DFT results

rhombohedral NaH6TeO6F in No. 146, under uniaxial strain of -0.8% in the [0001] direction | HSE06@PBE | calculated bandgap energy 5.49 eV
cubic strontium fluoride | HSE06@PBE | calculated bandgap energy 9.13 eV
orthorhombic CSi2O6 in No. 21, at 12 gigapascals | HSE06@PBE | calculated bandgap energy 8.03 eV
PbTiO3 in Amm2, on the lattice of BaTiO3 | PBE0 | calculated bandgap energy 3.95 eV
stishovite (silica) | DFT-HSE06 | calculated bandgap energy 7.69 eV; vs measured: optical gap 8.75 eV (single crystal, 290 K, optical absorption threshold)
orthorhombic selenium in No. 51, +1.5% (010) biaxial strain | MS2 | calculated bandgap energy 0.00 eV; vs measured: unstrained Se (gray, helical chains, P3121): band gap 1.84 eV
cubic calcium titanate in No. 221, constrained to the PbTiO3 lattice | DFT-r2SCAN | calculated bandgap energy 2.18 eV; vs measured: unstrained CaTiO3 (Pnma): band gap 3.62 eV
alpha-Ti in P63/mmc, +4.5% uniaxial strain along [11-20] | DFT-r2SCAN | calculated bandgap energy 0.00 eV; vs measured: unstrained Ti (P63/mmc): band gap 0 eV (a metal, no gap)
cubic NiFe intermetallic in No. 227 | DFT-r2SCAN | calculated bandgap energy 0.00 eV
A-lanthanum oxide, -2.4% (0001) biaxial strain | MS2 | calculated bandgap energy 4.06 eV; vs measured: unstrained La2O3 (P-3m1): band gap 5.5 eV (optical edge)
tetragonal Mg6ZnSn intermetallic in No. 123, constrained to the Mg6HgSn lattice | DFT-PBE | calculated bandgap energy 0.00 eV
beta-silicon nitride, +1% (10-10) biaxial strain | HSE06@PBE | calculated bandgap energy 5.52 eV; vs measured: unstrained Si3N4 (amorphous): band gap 5.0 eV (approximate value)